| Crystal | Space group | Case | Theory | Volume [Å³/atom] | observed |
|---|---|---|---|---|---|
| Y7Sc24MoO48 | R-3 | - | r2SCAN | 12.5 | - |
| LuRh3B (lutetium rhodium boride) | Pm-3m, no. 221 | - | PBEsol | 14.0 | volume = 13.99 Å³/atom (diffraction) |
| Fe3AlSi2 | P6/mmm | - | r2SCAN | 13.5 | - |
| Sm3Ga4 intermetallic | Immm, no. 71 | - | r2SCAN | 23.8 | - |
| BiCu7O12 | Im-3 | - | r2SCAN | 9.6 | - |
| ordered GeTe0.875S0.125 | P-1, no. 2 | - | r2SCAN+D4 | 28.0 | - |
| Ba11Sr4PdO16 | I4/mmm | - | PBEsol | 19.2 | - |
| Mn2Ge3O8 | C2/m, no. 12 | - | r2SCAN+U+rVV10 | 10.6 | - |
| ordered Cd0.2Zn0.8Se0.8S0.2 | Imm2, no. 44 | - | r2SCAN+rVV10 | 22.9 | - |
| glaserite-type K3ScV2O8 | - | - | r2SCAN | 15.2 | volume = 15.36 Å³/atom (293 K, diffraction) |
| Sn4GeTe4Se | R3m | - | r2SCAN | 30.9 | - |
| Ti3IrN (titanium iridium nitride) | Imma, no. 74 | - | PBEsol | 13.3 | - |
| Ta2NbTeI7 | Cm | - | HSE06+D3 | 29.8 | - |
| Be2SnGeP4 | I-4 | - | r2SCAN+rVV10 | 18.6 | - |
| Ga2AlP3 | I-4m2 | - | r2SCAN | 20.4 | - |
| LiSr4Si4N8F | P4nc | - | r2SCAN | 13.3 | - |
| La4Mg3Al intermetallic | R-3m, no. 166 | - | r2SCAN | 30.3 | - |
| β-Na2U2O7 | - | - | r2SCAN | 14.6 | - |
| Cu2ZnSnSe4 | I-42m | - | r2SCAN | 23.1 | volume = 22.93 Å³/atom (diffraction) |
| BaGe3 (barium germanide) | P63/mmc, no. 194 | - | r2SCAN | 26.1 | - |
| ScTe5 (scandium telluride) | Cmcm, no. 63 | - | r2SCAN+rVV10 | 33.7 | - |
| Sc50C25P | R-3m | no spin | r2SCAN | 17.7 | - |
| Ag2GeTeS2 | Cc, no. 9 | - | r2SCAN+rVV10 | 24.5 | - |
| TaCoIr intermetallic | P63/mmc, no. 194 | - | r2SCAN | 13.9 | - |